PBE0 predicts that V2GeC (space group P63/mmc) has an incompressibility of 218 GPa. Experimentally, it has a bulk modulus of 165 GPa (MAX phase).

revPBE predicts that rock salt AgBr has an incompressibility of 30 GPa. Measurements on AgBr (Fm-3m) find a bulk modulus of 40.6 GPa.

RPA predicts that rock salt PbTe (space group Fm-3m) (r2SCAN+rVV10 optimized structure) has an incompressibility of 46 GPa. When PbTe (Fm-3m) is measured, the bulk modulus is 41.1 GPa (NaCl type, single crystal, 298 K, ultrasonic).

PBE predicts that ZrSiS (space group P4/nmm) has an incompressibility of 126 GPa. In experiments on it, the bulk modulus is 141 GPa (tetragonal PbFCl-type, high-pressure synchrotron XRD).

vdW-DF3-opt2 predicts that trigonal Pb5Ge3O11 (space group P3) has an incompressibility of 39 GPa. Measurements on it find a bulk modulus of 39.44 GPa (trigonal, single crystal, 298 K, Hill average of single-crystal constants, adiabatic, resonance).

B3LYP predicts that NaCl-type SrSe has an incompressibility of 41 GPa. When SrSe (Fm-3m) is measured, the bulk modulus is 45 GPa.

BEEF-vdW gives strontiofluorite (SrF2) an incompressibility of 58 GPa. As measured, it has a bulk modulus of 70.6 GPa (260 K, from single-crystal elastic constants).

r2SCAN predicts that ferroelectric LiNbO3 has an incompressibility of 117 GPa. In the lab, LiNbO3 (R3c) shows a bulk modulus of 115.4 GPa (single crystal, 298 K, constant E, Reuss value from measured single-crystal elastic constants).

rev-vdW-DF2, under hydrostatic pressure gives monoclinic MnWO4 (space group P2/c) an incompressibility of 130 GPa. Experiment gives it a bulk modulus of 131 GPa (single crystal, high-pressure single-crystal diffraction of Macavei and Schulz).

r2SCAN, Reuss's bound, as under hydrostatic pressure predicts that alunite (KAl3(SO4)2(OH)6) has an incompressibility of 56 GPa.

MS2 gives skutterudite CoP3 an incompressibility of 151 GPa. As measured, CoP3 (Im-3) has a bulk modulus of 152 GPa (skutterudite).

revPBE gives AlB2-type VB2 (space group P6/mmm) an incompressibility of 275 GPa. Experimentally, it has a bulk modulus of 322 GPa.

revPBE+D3 gives Gd3Ga5O12 (space group Ia-3d) an incompressibility of 156 GPa. In experiments on Gd3Ga5O12 (Ia-3d), the bulk modulus is 172 GPa (garnet, single crystal, 298 K, from single-crystal stiffnesses).

PBE0 predicts that blythite (Mn5Si3O12) has an incompressibility of 150 GPa. In the lab, it shows a bulk modulus of 151.6 GPa (garnet (blythite), isothermal, high-pressure X-ray diffraction).

r2SCANh gives AlB2-type HfB2 an incompressibility of 261 GPa. Measurements on it find a bulk modulus of 222 GPa.

HSE06+D3, Reuss's bound, as under hydrostatic pressure gives mullite-type BiMn2O5 an incompressibility of 146 GPa. Experiment gives it a bulk modulus of 138 GPa (synchrotron powder XRD in diamond anvil cell).

LAK predicts that cubic Mg2Pb (space group Fm-3m) has an incompressibility of 35 GPa. In experiments on Mg2Pb (Fm-3m), the bulk modulus is 38.6 GPa (Voigt average from measured stiffnesses).

MS2 gives cubic NdB6 (space group Pm-3m) an incompressibility of 185 GPa. Experimentally, it has a bulk modulus of 205 GPa (200 K, from elastic constants).

PBE gives Be (space group P63/mmc) an incompressibility of 124 GPa. In experiments on Be (P63/mmc), the bulk modulus is 120.4 GPa (300 K).

vdW-DF2 predicts that IrAs3 (space group Im-3) has an incompressibility of 94 GPa. In experiments on it, the bulk modulus is 150 GPa (skutterudite).

optB88-vdW predicts that palmierite-type Sr3(PO4)2 has an incompressibility of 95 GPa. Measurements on it find a bulk modulus of 89.5 GPa (powder, room-temperature synchrotron XRD in multianvil press to 20 GPa).

r2SCAN+D4 gives B20 CoSi (space group P213) an incompressibility of 254 GPa. In experiments on CoSi (P213), the bulk modulus is 207 GPa.

optB86b-vdW predicts that hcp Ho (space group P6_3/mmc) has an incompressibility of 44 GPa. In the lab, it shows a bulk modulus of 39.7 GPa (298 K).

PBEsol gives hexagonal close-packed Zn an incompressibility of 86 GPa. When it is measured, the bulk modulus is 59.8 GPa (300 K).